DFT results

When ErPt2 (Fd-3m) is calculated with BLYP, the unit-cell edge length a is 7.786 angstrom. In experiments on it, a = 7.575 Å (diffraction). We ran rVV10 on Pt2Si (I4/mmm) and found that its unit-cell edge length a is 4.006 angstrom and its unit-cell parameter c is 6.079 angstrom. Experimentally, it has a = 3.933, c = 5.91 Å (α, ZrH2 type, at 34 at.% Si). We ran DFT-LDA on sigma-Ta2Al (P42/mnm, tetragonal) and found that its unit-cell edge length a is 9.775 angstrom and its unit-cell parameter c is 5.117 angstrom. Measurements on it find a = 9.828, c = 5.232 Å (Nb2Al type). We ran LAK on chalcopyrite LiGaTe2 (I-42d) and found that its unit-cell edge length a is 6.477 angstrom and its unit-cell parameter c is 12.118 angstrom. In experiments on it, a = 6.338, c = 11.701 Å (chalcopyrite, 300 K, powder XRD). We ran r2SCAN meta-GGA on rhombohedral Li2WO4 (dilithium tungstate) (R-3, rhombohedral) and found that its unit-cell edge length a is 14.357 angstrom and its unit-cell parameter c is 9.558 angstrom. In experiments on Li2WO4 (R-3), a = 14.376, c = 9.616 Å (powder X-ray diffraction). When chalcopyrite-type zinc silicon diphosphide is calculated with r²SCAN+rVV10, the unit-cell edge length a is 5.363 angstrom and the unit-cell parameter c is 10.441 angstrom. Experiment gives it a = 5.399, c = 10.435 Å (chalcopyrite, single crystal, 298 K, mean of two crystals). When α-thorium dicarbide is calculated with r2SCAN meta-GGA, the unit-cell edge length a is 6.743 angstrom, the lattice parameter b is 4.251 angstrom, the unit-cell parameter c is 6.744 angstrom and the unit cell parameter beta is 103.31 degrees. As measured, ThC2 (C2/c) has a = 6.691, b = 4.231, c = 6.744 Å (monoclinic C2/c, powder, on the paper's own axes). We ran PBE0 on orthorhombic Ni3V2O8 (nickel orthovanadate) (Cmce, orthorhombic) and found that its unit-cell edge length a is 5.926 angstrom, its lattice parameter b is 11.380 angstrom and its unit-cell parameter c is 8.229 angstrom. In the lab, it shows a = 5.932, b = 11.385, c = 8.239 Å (299 K, diffraction, on the paper's own axes). When Ba2B10O17 (P-1) is calculated with revPBE (remark: it relaxed far from the starting structure), the unit-cell edge length a is 6.866 angstrom, the lattice parameter b is 10.360 angstrom, the unit-cell parameter c is 10.411 angstrom, the angle between the b and c axes is 74.66 degrees, the unit cell parameter beta is 82.38 degrees and the γ is 71.59 degrees. When ZnAs2 (P21/c) is calculated with r²SCAN+rVV10, the unit-cell edge length a is 9.239 angstrom, the lattice parameter b is 7.650 angstrom, the unit-cell parameter c is 7.976 angstrom and the unit cell parameter beta is 102.47 degrees. As measured, ZnAs2 (P21/c) has a = 9.287, b = 7.691, c = 8.01 Å (X-ray diffraction, on the paper's own axes). We ran BLYP on orthorhombic EuZnGeS4 (Fddd, orthorhombic) and found that its unit-cell edge length a is 12.558 angstrom, its lattice parameter b is 21.036 angstrom and its unit-cell parameter c is 21.177 angstrom. In experiments on it, a = 12.234, b = 20.398, c = 20.682 Å (296 K, diffraction, on the paper's own axes). When alpha-Zn3P2 (P42/nmc) is calculated with OFR2, the unit-cell edge length a is 7.997 angstrom and the unit-cell parameter c is 11.253 angstrom. Measurements on it find a = 8.11, c = 11.47 Å (Zn3P2 type). We ran r2SCAN meta-GGA on trigonal caesium nitrate and found that its unit-cell edge length a is 10.917 angstrom and its unit-cell parameter c is 7.738 angstrom. Experimentally, CsNO3 (P31) has a = 10.95, c = 7.8 Å (diffraction). We ran r²SCAN+D3 on cubic ZnCo2O4 (zinc cobaltite) (Fd-3m, cubic) and found that its unit-cell edge length a is 8.040 angstrom. In experiments on ZnCo2O4 (Fd-3m), a = 8.047 Å (spinel). We ran vdW-DF3-opt2 on monoclinic TaPt3 (P21/m, monoclinic) and found that its unit-cell edge length a is 4.899 angstrom, its lattice parameter b is 5.569 angstrom, its unit-cell parameter c is 9.334 angstrom and its unit cell parameter beta is 100.62 degrees. We ran DFT (PBE) on hexagonal lanthanum tribromide and found that its unit-cell edge length a is 8.143 angstrom and its unit-cell parameter c is 4.498 angstrom. Experiment gives LaBr3 (P63/m) a = 7.971, c = 4.522 Å. We ran r²SCANh on orthorhombic PbFeO(BO3) (Pnma, orthorhombic) and found that its unit-cell edge length a is 7.103 angstrom, its lattice parameter b is 5.972 angstrom and its unit-cell parameter c is 8.297 angstrom. In the lab, it shows a = 6.984, b = 5.974, c = 8.345 Å (diffraction, on the paper's own axes). We ran DFT (PBEsol) on cubic trisilicon tetranitride and found that its unit-cell edge length a is 7.744 angstrom. In the lab, it shows a = 7.8 Å (γ, powder, X-ray diffraction). We ran revPBE+D3 on full-Heusler Pd2MnSn and found that its unit-cell edge length a is 6.313 angstrom. In the lab, it shows a = 6.38 Å (L21, 298 K). When strontianite (strontium carbonate) (Pnma, orthorhombic) is calculated with optB88-vdW, the unit-cell edge length a is 5.984 angstrom, the lattice parameter b is 5.134 angstrom and the unit-cell parameter c is 8.424 angstrom. Experiment gives it a = 6.027, b = 5.107, c = 8.414 Å (diffraction, on the paper's own axes). We ran DFT (PBEsol) on olivine lithium nickel phosphate and found that its unit-cell edge length a is 9.946 angstrom, its lattice parameter b is 5.821 angstrom and its unit-cell parameter c is 4.666 angstrom. In the lab, it shows a = 10.02 Å (olivine, orthorhombic Pnma, Pnma setting, on the paper's own axes). We ran rev-vdW-DF2 on B11 TiAg (P4/nmm) and found that its unit-cell edge length a is 2.896 angstrom and its unit-cell parameter c is 8.115 angstrom. Measurements on it find a = 2.903 Å. We ran BEEF-vdW on NaCl-type holmium(III) nitride and found that its unit-cell edge length a is 4.887 angstrom. In the lab, HoN (Fm-3m) shows a = 4.874 Å (NaCl type). When RbH2PO4 (I-42d) is calculated with HSE06 hybrid DFT, the unit-cell edge length a is 7.632 angstrom and the unit-cell parameter c is 7.332 angstrom. As measured, it has a = 7.586, c = 7.254 Å (paraelectric tetragonal, 150 K, 5 K above Curie temperature, neutron diffraction).